Calculated properties

Ca$_4$Ag$_{16}$Bi$_3$Sb [P$\bar{4}$3m] / hybrid DFT (HSE06) / calculated energy band gap 0.00 eV
Pt$_2$Pd$_2$Ni$_5$ [C2/m], (001) facet, film thickness 11.0 Å / PBEsol+DMFT / calculated energy band gap 0.00 eV
MgO [Fm-3m] / hybrid DFT (HSE06) / calculated energy band gap 6.59 eV [measured: band gap 7.8 eV]
rhombohedral GaF$_3$, (10$\bar{1}$0) facet, film thickness 7.2 Å / hybrid DFT (HSE06) / calculated energy band gap 6.56 eV [measured: bulk GaF3 (R-3c): band gap 9.8 eV]
La$_2$Ni$_3$PtSi$_2$Ge$_2$ [I2$_1$2$_1$2$_1$] / HISS / calculated energy band gap 0.00 eV
Pt$_2$Ni$_3$Al$_5$ [P4/mmm], (101) facet, film thickness 5.8 Å / DFT (PBEsol) / calculated energy band gap 0.00 eV
OsAl [Pm$\bar{3}$m], (110) facet, film thickness 8.5 Å / EV93 / calculated energy band gap 0.00 eV [measured: bulk OsAl (Pm-3m): band gap 0 eV (a metal, no gap)]
CuAsSe$_2$ [Pna2$_1$], (100) facet, film thickness 3.8 Å / HISS / calculated energy band gap 1.74 eV
Ca$_2$MgWN$_4$ [Pmn2$_1$], (010) facet, film thickness 12.8 Å / DFT (r2SCAN) / calculated energy band gap 2.00 eV
Re2SSe3 [P-1], sheet, 1 layer / HISS / calculated energy band gap 2.11 eV
Mg$_4$Y$_3$Cu$_2$, slab model of the (001) surface, ≈8-Å-thick layer with the outermost Y substituted by Sc, indices in the ordered crystal's lattice basis / DFT (r2SCAN) / calculated energy band gap 0.00 eV
Rh5Cu [P4/mmm], (101) surface, 10.4 Å film / rev-vdW-DF2 / calculated energy band gap 0.00 eV
K$_2$MgH$_4$ [I4/mmm], (001) facet, film thickness 20.1 Å / HSEsol / calculated energy band gap 3.50 eV
Nb2CoAl3, (10-10) film, about 13 Å thick (on the ordered crystal's own axes) / HISS / calculated energy band gap 0.00 eV
Y2LuScO6 [P-6m2] / HSEsol+SOC / calculated energy band gap 4.79 eV
Na$_6$H$_2$Cl$_3$F [Cm] / HSEsol / calculated energy band gap 4.72 eV
WIrRhAl [I4/mmm] / DFT (r2SCAN) / calculated energy band gap 0.00 eV
Mg$_3$ZnAg$_2$F$_{10}$ [Cm] / DFT-LDA / calculated energy band gap 1.75 eV
HfNb$_2$Ga$_2$ [P4/mbm], (100) facet, film thickness 7.0 Å / hybrid DFT (HSE06) / calculated energy band gap 0.00 eV
Mo$_2$CoNi$_2$Si$_4$ [P$\bar{3}$m1], (10$\bar{1}$0) facet, film thickness 6.5 Å / HSEsol / calculated energy band gap 0.00 eV
Ba$_4$SrCa$_3$Te$_8$ [R$\bar{3}$m] / DFT (r2SCAN) / calculated energy band gap 1.88 eV
phi-AgIn$_2$ [I4/mcm] / vdW-DF-cx / calculated energy band gap 0.00 eV [measured: band gap 0 eV (C16, a metal, no gap)]
CoSb2-type IrN$_2$, (010) facet, film thickness 9.8 Å / hybrid DFT (HSE06) / calculated energy band gap 0.00 eV
Ba$_3$Bi$_2$ [P$\bar{3}$m1] / r2SCANh / calculated energy band gap 0.67 eV
β-CuI [P$\bar{3}$m1], two-dimensional crystal, 1 layer thick / HSE06+D3 / calculated energy band gap 3.37 eV [measured: bulk CuI (F-43m): band gap 2.95 eV (298 K)]
La$_3$Pt$_2$CuIn$_3$ [P$\bar{6}$2m], (10$\bar{1}$0) facet, film thickness 13.3 Å / hybrid DFT (HSE06) / calculated energy band gap 0.00 eV
Sr$_8$Ag [I4/mmm], (100) facet, film thickness 20.5 Å / DFT (r2SCAN) / calculated energy band gap 0.00 eV
TiCo$_6$Al$_5$ [Cmmm], (010) facet, film thickness 6.0 Å / hybrid DFT (HSE06) / calculated energy band gap 0.00 eV
La$_2$YNi [Pnma], (100) facet, film thickness 10.4 Å / HISS / calculated energy band gap 0.00 eV
Mg$_2$HgS$_3$ [Fdd2], (010) facet, film thickness 12.1 Å / HSE12 / calculated energy band gap 3.41 eV
NaLiInGaS$_4$ [I$\bar{4}$] / hybrid DFT (HSE06) / calculated energy band gap 3.64 eV
ScB$_4$ [P4/mbm], (100) facet, film thickness 3.5 Å / DFT (PBEsol) / calculated energy band gap 0.00 eV